Rb2TaNbO6 [Fm-3m, No. 225]; MACE-MPA-0 (machine-learned potential) (remark: without LO-TO splitting); highest-frequency Γ mode without LO–TO splitting 824 1/cm
Au2NiSn3 [R-3c, No. 167]; PBE; density of states within about 0.4 eV of the Fermi energy 0.463 states/eV per atom
BiRuO3 [P4mm, No. 99], at 10 GPa; rev-vdW-DF2; a 3.975 Å; unit-cell parameter c 3.828 Å; mass density 9.831 g/cm3; mean nearest-neighbor separation 2.047 Å; shortest center-to-vertex distance in the Ru coordination polyhedron 1.912 Å; first-shell Ru bond distance (max.) 2.013 Å
WTeO6 [P4cc]; PBEsol (remark: doubtful: the gap is so narrow that the bands may be inverted); m_h* (harmonic average over directions) 1.670 m0
sphalerite (ZnS); r2SCAN; volume 19 Å^3/atom [measured: volume = 19.09 Å³/atom (diffraction)]
Pd7Ga3 [C2/m, No. 12], -1% biaxial strain in the (001) plane; r2SCAN; volume 15 Å^3/atom
Mg2Co3Ni3C2 [P4mm, No. 99]; PET-OMat-S (machine-learned potential); G_H 83.14 GPa; aggregate Young's modulus Y (VRH) 216.3 GPa; E − E(Pmmm ordering) 4.327 meV per atom; Poisson's ratio ν_H in the Hill approximation 0.301; longitudinal sound velocity v_l (polycrystalline) 6.703 km/s; transverse wave speed c_T in a polycrystalline solid 3.575 km/s
TiTa4Ru5 [P4/mmm, No. 123]; PBEsol; volume 15 Å^3/atom
Nb4Pd3P8 [P-4m2], at 12 GPa; PBE; a 3.522 Å; unit-cell parameter c 17.45 Å; mass density 7.202 g/cm3; mean nearest-neighbor separation 2.467 Å; shortest center-to-vertex distance in the P coordination polyhedron 2.337 Å; first-shell P bond distance (max.) 2.644 Å
KTaO3 [Pm-3m, No. 221]; PBE; wavenumber of the lowest-lying optical phonon at the Brillouin zone centre (negative if imaginary) -49.28 1/cm
La2ScAlO6 [R-3, No. 148]; SCAN (remark: doubtful); m_e* 2.41 m0
ordered Cr3Ga0.5Al0.5 [Pm-3, No. 200]; PBEsol; mass density 7.216 g/cm3; mean nearest-neighbor separation 2.338 Å; a 4.548 Å; average distance from the Cr site to its 14 nearest neighbors 2.642 Å
Pb2SnTiO6 [P2_1/c, No. 14], -1.5% biaxial strain in the (001) plane; PBEsol; first-shell Pb bond distance (max.) 2.891 Å; lattice strain Δd/d_0 of the (001) planes 1.335 %
O3-NaNiO2 [R-3m, No. 166], at 5 GPa; PBE; volume 10 Å^3/atom [measured: NaNiO2 (C2/m) at ambient pressure: volume = 9.98 Å³/atom (diffraction)]
CoPS3 [C2/m]; rev-vdW-DF2; density of states within about 0.2 eV of the Fermi energy 0.412 states/eV per atom
ordered AlP0.75Sb0.25 [Amm2, No. 38]; GFN1-xTB (tight binding); bulk modulus K 72 GPa